DFT results

We ran DFT-LDA on the (0001) surface of hcp Cu in P63/mmc (10.3 Å film) and found that its near-Fermi-level density of states (DOS, window half-width ≈ 0.2 eV) is 0.296 states/eV per atom.
We ran PBE+D3(BJ) on an ultrathin sheet of SSeSn in P21/m (2-layer stack) and found that its ionization energy is 6.03 eV.
When the (010) facet of hafnium zirconium tungsten carbide Hf2ZrWC4 in C2/m (8.0 Å thick film) is calculated with DFT (r2SCAN) (remark: doubtful: it includes the strain energy of another functional's geometry), the surface energy is 3.19 J/m2.
When intermetallic CoNi2Cu3 in Pmmm is calculated with DFT (PBE), the ΔE_f is 0.03 eV/atom.
We ran LAK on the As_Se defect (site 4 of 8) in a sheet of ordered Sn0.5Ge0.5Sb2Se4 (doped with 6.25% arsenic) (remark: doubtful) and found that its work function φ is 5.14 eV.
When CuGeInO6Sn in R3 is calculated with DFT (r2SCAN), the atomic volume is 11.5 Å^3/atom.
When the Al_B defect in lanthanum hexaboride (LaB6) in Pm-3m (1 of 24 replaced) is calculated with WC (remark: doubtful: it includes the strain energy of another functional's geometry), the ΔE_sub is 3.69 eV.
When CoGeIrSi in P21 is calculated with MACE-MPA-0 (machine-learned potential), the atomic volume is 13.1 Å^3/atom.
When the V_Si[0] defect in MgO4SiZn in I212121 (supercell size: 28 atoms, reference: pure elements) is calculated with PBE+D3 (remark: doubtful: it includes the strain energy of another functional's geometry), the defect formation energy is 13.23 eV.
When K2NaNb2O9Ta in Pm is calculated with revTPSS (remark: doubtful: it includes the strain energy of another functional's geometry), the E_mix (ref. K3TaNb2O9 and Na3TaNb2O9, both Amm2) is 0.739 meV/atom.
We ran DFT (PBEsol) on ordered CaHf0.25Zr0.75Te3 in P-1 and found that its density is 5.983 g/cm^3, its average nearest-neighbor distance ⟨d_NN⟩ is 2.909 Å, its unit-cell parameter a is 7.153 Å, its unit cell dimension b is 7.817 Å, its lattice parameter c is 10.64 Å and its average distance from Hf to its 6 nearest neighbors is 2.857 Å.
When a neutral V vacancy in YVO4 in I41/amd (36-atom cell) is calculated with LAK, the net μ_spin per cell is 1 μB and the maximum spin magnetic moment on a single atom is 0.397 μB.
When the palladium titanium molybdenum sulfide PdTiMoS6 in Cm is calculated with PBE+D3(BJ), the atomic volume is 17.5 Å^3/atom.
As measured, HgS (F-43m) has a volume of 25.05 Å³/atom (diffraction). We ran Stillinger-Weber (force field) on zinc-blende mercury(II) sulfide and found that its atomic volume is 25.1 Å^3/atom.
We ran MACE-MPA-0 (machine-learned potential) on the V_O[0] defect (site 4 of 4) in barium lead zirconium oxide BaPbZr2O6 in Amm2 (supercell size: 30 atoms, reference: pure elements) and found that its defect formation energy is 5.12 eV.
When the V_Fe[0] defect in L12 FeNi3 (32-atom simulation cell) is calculated with DFT-LDA (remark: doubtful), the near-Fermi-level density of states (DOS, window half-width ≈ 0.4 eV) is 0.966 states/eV per atom.
When the Se_Cl defect (next to 1 Li) in cesium lithium indium chloride Cs2LiInCl4 in P4mm (1 of 16 replaced) is calculated with r²SCAN0 (remark: doubtful), the calculated widest gap in the density of states around E_F is 2.640 eV.
Experimentally, bulk AlPO4 (phase not stated) has an optical gap of 8.1 eV. When the (100) facet of aluminum orthophosphate (AlPO4) in I-4 (7.6 Å thick film) is calculated with HSE06@PBE, the calculated band-gap energy is 5.60 eV.
Experimentally, SrHfO3 (Pm-3m) has a band gap of 6.1 eV (cubic perovskite). We ran LAK on cubic perovskite strontium hafnium oxide and found that its calculated widest gap in the density of states around E_F is 4.570 eV and its calculated gap between the highest occupied and lowest unoccupied levels is 4.570 eV.
We ran hybrid DFT (HSE06) on the (100) facet of strontium hafnium tin oxide Sr2HfSnO6 in I4/m (8.7 Å thick film) and found that its calculated smallest valence-to-conduction band gap at the same k-point is 3.970 eV.
When MnOTeZn(11-20) surface in P3m1 (3.9 Å thick film) is calculated with LDA+U, the maximum spin magnetic moment on a single atom is 4.466 μB.
Measurements on SnS2 (P63mc) find a = 3.65, c = 11.8 Å (berndtite-4H). When 4H-SnS2 in P63mc is calculated with PBE+D3(BJ), the unit-cell parameter a is 3.666 Å and the lattice parameter c is 11.64 Å.
We ran DFT (r2SCAN) on intermetallic Nb3V(100) surface in Pmma (4.8 Å thick film) (remark: doubtful: it includes the strain energy of another functional's geometry) and found that its surface energy is 2.33 J/m2.
We ran HSE03 on I substituting for Te in a sheet of BiSbSe2Te (25% I) (remark: doubtful) and found that its net μ_spin per cell is 0.500 μB and its maximum spin magnetic moment on a single atom is 0.038 μB.
We ran vdW-DF2 on the V_Se[0] defect (site 1 of 3) in ordered W0.5Mo0.5Se1.5Te0.5 in P3m1 (supercell size: 24 atoms, reference: pure elements) (remark: doubtful: it includes the strain energy of another functional's geometry) and found that its defect formation energy is 2.19 eV.
We ran DFT (PBE) on rock-salt cadmium(II) selenide(110) surface (9.9 Å thick film) and found that its near-Fermi-level density of states (DOS, window half-width ≈ 0.2 eV) is 0.199 states/eV per atom.
We ran DFT (PBE) on the (110) surface of Pb5S2Se3 in C2/m (16.4 Å film) and found that its surface energy is 0.31 J/m2.
We ran rev-vdW-DF2 on HfSSe5Sn2 in Cm (remark: doubtful: it includes the strain energy of another functional's geometry) and found that its ΔE_f is -0.62 eV/atom.
When the niobium vanadium oxide NbVO5 in Cc is calculated with PET-OMat-S (machine-learned potential), the bulk modulus B_0 is 100 GPa.
We ran DFT (PBE) on rutile tin(IV) oxide(100) surface (4.8 Å thick film) and found that its surface energy is 1.07 J/m2.
We ran DFT (PBE) on the (101) facet of barium manganese phosphide BaMn2P2 in I4/mmm (7.3 Å thick film) and found that its work function φ is 3.83 eV.
When an ultrathin sheet of ordered LaCI0.5Br0.5 in Cm (1 layer thick) is calculated with MACE-MPA-0 (machine-learned potential) (remark: doubtful: it includes the strain energy of another functional's geometry), the ΔE_f is -1.15 eV/atom.